Simulation summary

At the PBEsol+SOC level, Sn<sub>2</sub>Ir<sub>2</sub>Cd (space group No. 164) (+3% biaxial strain in (0001), no Poisson relaxation) shows an electronic density of states near the Fermi level (within about 0.2 eV) of 0.550 states/eV per atom. At the LDA (VWN) level, W3Fe5 (space group P4/mmm) (at 4.5 GPa) shows a computed band-gap energy of 0.00 eV. At the HSE level, ZrYGe (space group No. 129) shows a ΔH<sub>f</sub> of -0.83 eV atom⁻¹. According to GGA-PBEsol, SrLi<sub>4</sub>P<sub>2</sub> (space group No. 166) has a lattice parameter along the a axis of 4.252 Å, a c-axis length of 23.26 Å, a ρ<sub>calc</sub> of 2.425 g/cm3 and a ⟨d<sub>NN</sub>⟩ of 2.585 Å. According to PBEsol+D3, MgCdZnO3 (space group P3m1) (at 5 GPa) has an atomic volume of 12.7 Å3/atom. According to WC, AgBa<sub>2</sub>LiP<sub>2</sub> (space group No. 187) (remark: doubtful: the result may owe much to the strain of another method's geometry) has a computed band-gap energy of 0.53 eV. In the lab, MnSnO3 (R-3) shows a volume of 12.02 Å³/atom (diffraction). According to r2SCAN+rVV10, ilmenite-type MnSnO3 (space group R-3) (remark: not the ground state) has an atomic volume of 11.9 Å3/atom. At the HSE06+D3 level, ScSeF (space group No. 12) shows an atomic volume of 17.9 Å3/atom. At the r²SCAN level, InMg<sub>5</sub> (space group No. 155) shows an intrinsic resistivity at 300 K of 8.6 micro-ohm cm. At the rVV10 level, W2Mo2SeS7 (space group P1) shows a ΔH<sub>f</sub> of -0.88 eV atom⁻¹. At the GGA-PBEsol level, SnCu<sub>2</sub>Mg (space group No. 225) shows an atomic volume of 15.8 Å3/atom. At the HSE level, EuGe2-type barium disilicide (+3.6% [0001]/[1-100] shear strain) shows a lowest zone-center optical phonon frequency (negative if imaginary) of 122.3 cm-1. At the GGA-PBEsol level, Re<sub>3</sub>Si (space group No. 223) shows a lowest zone-center optical phonon frequency (negative if imaginary) of -65.82 cm-1. At the DFT-LDA level, TaTlNa<sub>2</sub>Se<sub>4</sub> (space group No. 121) shows a computed band-gap energy of 1.53 eV. According to HSE, CuBa<sub>2</sub>O<sub>3</sub> (space group No. 71) has an electronic density of states near the Fermi level (within about 0.4 eV) of 0.092 states/eV per atom. According to evGW@r2SCAN, AgHg2ScSe3S (space group Cm) (on the lattice of AgHg2GaSe3S) has a computed lowest direct band-gap energy E<sub>dir</sub> of 1.941 eV.